Simulation summary

DFT (LDA) run on K4H2ClBr (P2/m), under 4 GPa pressure finished: cell volume per atom = 21.9 Å3/atom
HSE06+D3(BJ) run on PtNO2F6 (Cmmm), under 1.5 GPa pressure finished: cell volume per atom = 12.6 Å3/atom
HSE12 run on Ni2AuSn2 (P3m1), under 9 GPa pressure finished: cell volume per atom = 15.7 Å3/atom
DFT (PBEsol) run on TiV2SiC4 (Pmm2) finished: cell volume per atom = 11.3 Å3/atom
PET-MAD-S 1.6 (machine-learned potential) run on Sn4S3Se (I4/mmm) finished: cell volume per atom = 25.4 Å3/atom
r²SCAN+SOC run on Au3InBi2 (I4/mmm) finished: cell volume per atom = 24.8 Å3/atom
PET-OMat-S (machine-learned potential) run on CdAl4As4Se (R3m) finished: cell volume per atom = 24.6 Å3/atom
PBEsol+D3(BJ) run on nitrous oxide (Pnma), under 1 GPa pressure finished: cell volume per atom = 13.7 Å3/atom
r²SCAN+D3(BJ) run on As2Sb2SeSTe4 (P2/m) finished: cell volume per atom = 28.3 Å3/atom
SCAN0 run on In3GaAs3Sb (Pmm2) finished: cell volume per atom = 27.6 Å3/atom
r²SCAN+D4 run on RbBa2TlI6 (R3) finished: cell volume per atom = 53.3 Å3/atom
r²SCAN+rVV10 run on Y5ScWO12 (P1) finished: cell volume per atom = 13.1 Å3/atom
BEEF-vdW run on Rh2InSn3 (Fmm2) finished: cell volume per atom = 20.6 Å3/atom
mBEEF run on AsNO (Cc) finished: cell volume per atom = 15.1 Å3/atom
PET-MAD-S 1.6 (machine-learned potential) run on Cu2ZnSiS2Te2 (C2) finished: cell volume per atom = 21.9 Å3/atom
DFT (PBEsol) run on DyY2Si6 (R-3m) finished: cell volume per atom = 18.4 Å3/atom
DFT (r2SCAN) run on HfZr3Sb2 (P1) finished: cell volume per atom = 22.5 Å3/atom
GFN1-xTB (tight binding) run on Al5P3As2 (Imm2), under 4 GPa pressure finished: cell volume per atom = 20.4 Å3/atom
PET-OMat-S (machine-learned potential) run on TaMo5 (Cmmm), under 15 GPa pressure finished: cell volume per atom = 15.3 Å3/atom
DFT (r2SCAN) run on Ga4P3As (R3m) finished: cell volume per atom = 20.9 Å3/atom
DFT (r2SCAN) run on ThCr2Si2-type LaNi2As2, +0.75% isotropic strain within the (001) plane finished: cell volume per atom = 17.3 Å3/atom
optB88-vdW run on WSe2 (R-3m) finished: cell volume per atom = 21.3 Å3/atom; vs lab value: WSe2 (P63/mmc): volume 20.15 Å³/atom (diffraction)
r²SCAN+rVV10 run on BaAl2Si2O8 (P-3) finished: cell volume per atom = 14.5 Å3/atom; vs lab value: BaAl2Si2O8 (P21/c): volume 14.35 Å³/atom (diffraction)
DFT (r2SCAN) run on LuIr (P6_3/mmc), under uniaxial strain of -2.4% in the [0001] direction finished: cell volume per atom = 21.5 Å3/atom; vs lab value: unstrained LuIr (Pm-3m): volume 18.50 Å³/atom (diffraction)